r2SCAN run on Ta9TlGaTe4 (P4/mmm), (001) surface finished: surface energy = 0.16 J m-2
r2SCAN run on Zn4Mg5O9 (Cmc21) finished: formation energy = -2.32 eV/atom
r²SCAN+rVV10 run on beryllium chloride (R3m) finished: magnetic moment = 0.00 μB/atom
r2SCAN run on RuCr3O6 (C2) finished: largest site-resolved magnetic moment = 2.35 μ_B, volume magnetization μ0M = 0.00 T, energetic preference for ferromagnetism over the lowest-lying alternative ordering = -54 meV per magnetic atom
HSE06 run on Pt3AgCsSe4 (P6/mmm) finished: calculated direct gap Eg^dir = 1.54 eV
r²SCAN+rVV10 run on Al2GeSe4 (R-3m) finished: density = 4.26 g/cm³, decomposition energy (negative if stable) = 83 meV/atom, atomization energy per atom = 3.89 eV/atom
r²SCAN+rVV10 run on indium arsenate (Pnma) finished: V/N = 13.2 Å³/atom
r2SCAN run on thorium molybdate (P4/nnc) finished: V/N = 18.2 Å³/atom [experiment: ThMo2O8 (Pbca): volume = 16.53 Å³/atom (diffraction)]
r²SCAN+rVV10 run on Na2IrO6H6 (P-1) finished: formation energy = -1.23 eV/atom
r2SCAN run on BiYO3 (10-10) (R3c) finished: surface energy = 0.95 J m-2
PBEsol run on δ3-molybdenum mononitride finished: density = 9.29 g/cm³, decomposition energy (negative if stable) = 11 meV/atom, density of states at the Fermi level = 0.37 per eV per atom [experiment: MoN (hexagonal): density = 9.2 g/cm³ (298 K)]
r2SCAN run on V2Ac2LaN6 (P4/nmm) finished: elastic shear modulus = 80 GPa, Young's modulus E = 204 GPa
r2SCAN run on Ti13N16 (I-43m) finished: density = 4.73 g/cm³, decomposition energy (negative if stable) = 38 meV/atom, atomization energy per atom = 6.49 eV/atom, density of states at the Fermi level = 0.29 per eV per atom
r²SCAN+U run on Mn3Mg10O16 (Pmmm) finished: V/N = 10.0 Å³/atom
r²SCAN+rVV10 run on cesium potassium antimonide (Fm-3m) finished: bulk modulus K = 16 GPa
r2SCAN run on Ti3Te2O12 (P321) finished: density = 4.72 g/cm³, decomposition energy (negative if stable) = 34 meV/atom, atomization energy per atom = 5.26 eV/atom
r2SCAN run on W2TiC2 (R-3m) finished: bulk modulus K = 313 GPa
r2SCAN run on La3SiN (221) (Pm-3m) finished: surface energy = 0.86 J m-2
G0W0 with spin-orbit coupling run on ZnCd6Sb2Te4 (C2/c) finished: calculated band gap = 0.80 eV
the study of doping limits (r²SCAN, against HSE06's band edges) run on KLaSiO4 (Pnma) finished: p-type dopability limit above the valence band edge = 1.52 eV, E_CBM − E_pin for n-type doping = 0.10 eV
r2SCAN run on TaVO5 (Cmcm) finished: elastic shear modulus = 40 GPa, Young's modulus E = 106 GPa
HSE06 run on BiAlB2O6 (R-3) finished: calculated direct gap Eg^dir = 5.80 eV, calculated band gap in the presence of spin-orbit coupling = 4.46 eV
r2SCAN run on Nb6Ta6Cu13O36 (C2/m) (remark: the magnetic order is undecided) finished: magnetic moment = 0.02 μB/atom
r2SCAN run on TaNi2Pd (I4/mmm) finished: bulk modulus K = 236 GPa
r2SCAN run on MoGaGe (Fdd2) finished: elastic shear modulus = 105 GPa, Young's modulus E = 262 GPa
the study of doping limits (r²SCAN+rVV10, against HSE06's band edges) run on Sc2Te3 (R-3c) finished: p-type dopability limit above the valence band edge = -0.13 eV, E_CBM − E_pin for n-type doping = 0.10 eV
HSE06 run on SnBaN2 (P4/nmm) finished: formation energy = -0.18 eV/atom
r²SCAN+rVV10 run on Sr14K2Ge3Te9 (R3) finished: magnetic moment = 0.00 μB/atom
r2SCAN run on Cu2NiBa3 (041) (Cmcm), non-spin-polarized finished: surface energy = 0.31 J m-2
r2SCAN run on Au3Cu6Pt3Y (130) (Imm2) finished: surface energy = 1.46 J m-2
r2SCAN run on Sn2RuSc3LaSr (P4/mmm) finished: magnetic moment = 0.10 μB/atom
r2SCAN run on Ac2Pd6Si (Fm-3m) finished: V/N = 19.8 Å³/atom